First-principles data

KMnCl3 (I4/mcm), Br_Cl (2-fold site), 1 out of 24 | HSE | cell length a 6.994 angstrom | c 10.34 angstrom | average nearest-neighbor distance at the 2-coordinate dopant site 2.690 angstrom | atomic volume change ΔΩ/Ω0 0.616 %
NaBa3RuO6 (R-3c) | HSE (remark: not the ground state) | cell length a 10.11 angstrom | c 11.87 angstrom [experimental value: a = 10.107, c = 11.872 Å (diffraction)]
ErPd3S4 (Pm-3n) | GGA-PBEsol | cell length a 6.583 angstrom [experimental value: a = 6.624 Å (powder)]
Au4InSnSb2 (I4/mmm) | r²SCAN | cell length a 5.676 angstrom | c 11.47 angstrom
TiIrAl2, (100) film, with a thickness of about 8 Å | GGA-PBEsol | cell length a 3.885 angstrom | b 7.701 angstrom | mean NN distance 2.565 angstrom | separation of the outermost nuclei along the surface normal 6.019 angstrom
MgPdF6 (R-3) | r²SCAN | cell length a 4.953 angstrom | c 13.55 angstrom | density ρ 4.236 g/cm3 | mean NN distance 1.923 angstrom | minimum interatomic distance 1.914 angstrom [experimental value: a = 4.98, c = 13.48 Å (diffraction), density 4.21 g/cm³ (LiSbF6 type, X-ray)]
Ag4Zn3 (P6/mmm), Au_Ag (14-fold site), 6.25% Au doping | r²SCAN (remark: doubtful: the cells may differ in a second way, such as a distortion that only some of them made, so their differences needn't come from the stated change) | cell length a 4.924 angstrom | c 5.424 angstrom | average nearest-neighbor distance at the 14-coordinate dopant site 2.940 angstrom | atomic volume change ΔΩ/Ω0 0.821 %
CdCN2 (R-3m), Mn_Cd, 1 out of 13 | r²SCAN | cell length a 3.531 angstrom | c 14.53 angstrom | average nearest-neighbor distance at the 6-coordinate dopant site 2.261 angstrom | atomic volume change ΔΩ/Ω0 -1.069 %
Pt6Pd2Cu (P-6m2), Ga substituting for Pt (next to 3 Cu and 9 Pt), 4.17% Ga | r²SCAN | cell length a 2.723 angstrom | c 21.00 angstrom | average nearest-neighbor distance at the 12-coordinate dopant site 2.723 angstrom | atomic volume change ΔΩ/Ω0 -0.281 %
K4ZnSb2 (R-3m) | r²SCAN | cell length a 6.002 angstrom | c 28.82 angstrom
MgCoB (P4/nmm) | r²SCAN | cell length a 3.497 angstrom | c 5.665 angstrom
YNiIn2 (Cmcm) | r²SCAN | cell length a 4.318 angstrom | b 10.47 angstrom | c 7.290 angstrom [experimental value: a = 4.315, b = 10.42, c = 7.3 Å (diffraction, on the paper's own axes)]
YbCu2Si2, (100) film, with a thickness of about 8 Å | GGA-PBEsol | cell length a 3.924 angstrom | b 9.847 angstrom | mean NN distance 2.450 angstrom | separation of the outermost nuclei along the surface normal 6.189 angstrom
SiGe (Pnnm), As substituting for Ge, 1 in 16 | r²SCAN | cell length a 5.543 angstrom | b 7.838 angstrom | c 3.917 angstrom | average nearest-neighbor distance at the 4-coordinate dopant site 2.451 angstrom | atomic volume change ΔΩ/Ω0 -0.191 %
In4Ga3Sb7 (I-4m2), Al substituting for Ga (site 2 of 2), 1 in 6 | r²SCAN | cell length a 4.505 angstrom | c 44.79 angstrom | average nearest-neighbor distance at the 4-coordinate dopant site 2.706 angstrom | atomic volume change ΔΩ/Ω0 0.134 %
CsLiCdTe2 (I-4m2), K_Cs, 1 out of 9 | HSE | cell length a 4.656 angstrom | c 15.82 angstrom | average nearest-neighbor distance at the 8-coordinate dopant site 3.993 angstrom | atomic volume change ΔΩ/Ω0 -0.819 %
LaPdSn2 (Cmcm) | r²SCAN | cell length a 4.563 angstrom | b 19.21 angstrom | c 4.633 angstrom | density ρ 7.895 g/cm3 | mean NN distance 2.843 angstrom | minimum interatomic distance 2.595 angstrom
Ba3Hf2MnO9 (P-3m1) | GGA-PBEsol | cell length a 5.719 angstrom | c 7.010 angstrom | density ρ 8.096 g/cm3 | mean NN distance 2.155 angstrom | average distance from Hf to its 6 nearest neighbors 2.070 angstrom
YPd6Cu6 (C2/m), Au_Pd (site 3 of 3), 1 out of 12 | r²SCAN | cell length a 9.880 angstrom | b 8.772 angstrom | c 4.962 angstrom | average nearest-neighbor distance at the 14-coordinate dopant site 2.870 angstrom | atomic volume change ΔΩ/Ω0 0.712 %
Cs2PtF6 (P-3m1) | HSE | cell length a 6.288 angstrom | c 5.132 angstrom | density ρ 5.433 g/cm3 | mean NN distance 2.220 angstrom | minimum interatomic distance 1.946 angstrom [experimental value: a = 6.22, c = 5.01 Å (trigonal)]
HgZn2S3 (Cm), Sb_S (next to 2 Hg and 2 Zn), 1 out of 15 | r²SCAN | cell length a 6.884 angstrom | b 11.97 angstrom | c 3.864 angstrom | average nearest-neighbor distance at the 4-coordinate dopant site 2.631 angstrom | atomic volume change ΔΩ/Ω0 2.309 %
NdAlH6 (R-3m) | GGA-PBEsol | cell length a 6.262 angstrom | c 6.069 angstrom | density ρ 4.285 g/cm3 | mean NN distance 1.803 angstrom | minimum interatomic distance 1.731 angstrom [experimental value: a = 6.385, c = 6.174 Å (powder, diffraction refinement)]
SnGe7 (C2/m), Tl substituting for Sn, 1 in 4 | r²SCAN | cell length a 14.23 angstrom | b 8.177 angstrom | c 7.114 angstrom | average nearest-neighbor distance at the 4-coordinate dopant site 2.623 angstrom | atomic volume change ΔΩ/Ω0 0.296 %
Sr12Cd8GeP15 (Cm) | r²SCAN | cell length a 13.91 angstrom | b 8.687 angstrom | c 16.15 angstrom